Simulation summary

Crystal, Symmetry, System, Functional, Remark, Result, experiment
Sc3VRu4, P4/mmm, "Nb substituting for Sc (14-fold site), 1 in 12", r²SCAN+SOC, -, DOS near E_F (about ±0.4 eV) 0.475 states/eV per atom, -
Au2Pd5Sb, #12, "neutral O in an interstitial position, 32-atom cell, from the pure elements", r²SCAN, -, ΔE_f 0.72 eV, -
Mg2EuSb2, #164, -, GGA-PBEsol, -, lattice parameter a 4.669 Å; c 7.503 Å, "a = 4.653, c = 7.667 Å (trigonal CaAl2Si2-type, single crystal, 6.6 K, single-crystal neutron diffraction)"
TaPt2SSe5, Cm, "neutral Se vacancy (site 1 of 5), 36-atom cell", HSE06+D3(BJ), "doubtful: the average over energy may be far from the value at the Fermi level itself, and can even change the other way", DOS near E_F (about ±0.4 eV) 0.155 states/eV per atom, -
ordered AgIn0.5Ga0.5Te2, #121, "(100) face, 12.5 Å film", HSE06, -, calculated E_g^dir 1.461 eV, "AgIn0.5Ga0.5Te2 (alloy, I-42d): band gap 1.16 eV (film, 295 K, optical absorption edge)"
NiCoPt2Fe6Mn6, #107, -, GGA-PBEsol, doubtful, DOS near E_F (about ±0.4 eV) 1.269 states/eV per atom; spin polarization around the Fermi energy 0.36 %; highest spin magnetic moment among all atomic sites 1.900 μ_B; ΔE_mix vs. P4mm Mn3Fe3PtNi and P4mm Mn3Fe3PtCo 0.019 meV atom⁻¹, -
MoV8, #139, -, MVS, -, DOS near E_F (about ±0.2 eV) 1.403 states/eV per atom, -
Pt5W, #155, -, HSE06, -, calculated E_g 0.00 eV, -
PtCs3O4, #139, -, GGA-PBEsol, -, wavenumber of the lowest-lying optical phonon at the Brillouin zone centre (negative if imaginary) 44.82 cm⁻¹, -
Co2Rh3Ru3, #166, -, SevenNet-l3i5 (machine-learned potential), -, G_H 92.86 GPa; VRH-averaged elastic modulus E 248.2 GPa; elastic tensor component C11 420.6 GPa; elastic tensor component C12 201.9 GPa; elastic tensor component C13 164.1 GPa; elastic tensor component C33 384.8 GPa, -
Al2InP2As, #119, "(100) face, 8.0 Å film", HISS, doubtful: it includes the strain energy of another functional's geometry, γ_surf 0.89 J m⁻², -
TiCr2, Fd-3m, "Co substituting for Ti, 1 in 8", PET-OMat-S (machine-learned potential), -, energy of substitution 1.23 eV, -
Al4Ca, #139, "(100) face, 10.7 Å film", PBEsol+D4, -, DOS near E_F (about ±0.2 eV) 0.323 states/eV per atom, -
KRhSe2, P-3m1, "(10-10) surface, 13.2 Å film", optB88-vdW, doubtful: it includes the strain energy of another functional's geometry, γ_surf 0.66 J m⁻², -
MoW2Nb, -, "(010)-oriented film, about 9 Å thick (on the ordered crystal's own axes), with V for the outermost Mo", GGA-PBEsol, -, mean nearest-neighbour distance 2.661 Å; vertical height h between the lowest and highest atoms 6.691 Å; distance from a substituted site to the nearest host atom in the film 2.668 Å, -
Ir2LaMg4, #136, -, vdW-DF, -, calculated E_g 0.00 eV, -
RuLiF6, #149, -, GGA-PBEsol, -, highest spin magnetic moment among all atomic sites 2.058 μ_B, -
Fe2NiSe4, -, "(001)-oriented film, about 10 Å thick, with Te for the outermost Se", GGA-PBEsol, -, mean nearest-neighbour distance 2.358 Å; vertical height h between the lowest and highest atoms 10.42 Å; distance from a substituted site to the nearest host atom in the film 2.442 Å, -
RuFeBa3O8, #160, -, WC, doubtful: it includes the strain energy of another functional's geometry, enthalpy of formation -2.04 eV atom⁻¹, -
TaAsO5, P4/n, "(100) surface, 6.6 Å film", r²SCAN+D3(BJ), -, calculated E_g^dir 3.461 eV, -
SbSeCl, #12, -, HISS, -, calculated E_g^dir 2.277 eV; harmonic average of the effective mass of holes over crystal directions 0.547 m_e, -
HfZrTiS6, Cm, "sheet, 2 layers", HSE06+D3, -, calculated E_g 1.44 eV, -
Hf2CSi, #194, -, HSE06, doubtful: it includes the strain energy of another functional's geometry, enthalpy of formation -0.86 eV atom⁻¹, -
In2STe2, #43, "neutral Te vacancy defect, 30-atom cell, from the pure elements", r²SCAN+D3(BJ), doubtful: it includes the strain energy of another functional's geometry, ΔE_f 1.44 eV, -